First-principles data

Within AM05, B2 WMo (started as P4/mmm) is found to have a cell volume per atom of 15.4 Å3/atom. ZnSnO$_2$ (zinc tin oxide) (space group Imma) (at 6 GPa) was studied in r²SCAN, where its cell volume per atom equals 14.8 Å3/atom. Experimentally, HgSe (F-43m) has a volume of 28.15 Å³/atom (diffraction). zinc-blende HgSe was studied in PBEsol, where its cell volume per atom equals 29.0 Å3/atom. Within MACE-MPA-0+D3(BJ) (machine-learned potential), Sr$_2$GaTaN$_4$ (strontium gallium tantalum nitride) (space group P4mm) is found to have a cell volume per atom of 15.0 Å3/atom. Within PET-OMat-S+D3(BJ) (machine-learned potential), Sn$_2$ZrS$_6$ (tin zirconium sulfide) (space group P$\bar{3}$m1) is found to have a cell volume per atom of 22.3 Å3/atom. MgZn$_3$O$_4$ (magnesium zinc oxide) (space group Pm) (-0.75% biaxial strain in the (010) plane) was studied in PBEsol, where its cell volume per atom equals 11.8 Å3/atom. GaBAs2 (space group R3m) was studied in r²SCAN, where its cell volume per atom equals 18.1 Å3/atom. In the lab, Cd2SnO4 (Pbam) shows a volume of 12.51 Å³/atom (diffraction). inverse spinel Cd$_2$SnO$_4$ (space group Imma) was studied in PET-OMAD-S (machine-learned potential), where its cell volume per atom equals 14.0 Å3/atom. CoAg2Cu (space group P2/m) was studied in MACE-MPA-0 (machine-learned potential), where its cell volume per atom equals 15.0 Å3/atom. As measured, TiC (Fm-3m) has a volume of 10.13 Å³/atom (diffraction). Within RPBE, TiC (titanium carbide) (space group P6$_3$mc) is found to have a cell volume per atom of 12.2 Å3/atom. Experiment gives BaSe (Fm-3m) a volume of 35.94 Å³/atom (diffraction). rock-salt BaSe (space group Fm-3m) was studied in r²SCAN, where its cell volume per atom equals 37.1 Å3/atom. Experimentally, TaN (P6/mmm) has a volume of 11.31 Å³/atom (diffraction). zinc-blende TaN was studied in LDA (remark: doubtful), where its cell volume per atom equals 12.8 Å3/atom. Sc2InAl3N6 (space group C2/m) was studied in PET-OMat-S (machine-learned potential), where its cell volume per atom equals 10.9 Å3/atom. Within Tersoff (force field), GeSi$_3$ (space group P3m1) (at 2 GPa) is found to have a cell volume per atom of 20.2 Å3/atom. ThMn12-type SmTiFe$_{11}$ (space group Imm2) was studied in PBE, where its cell volume per atom equals 13.2 Å3/atom. the Ti-Ru-Ir-Al compound TiRuIrAl (space group P4mm) was studied in PBE, where its cell volume per atom equals 14.2 Å3/atom.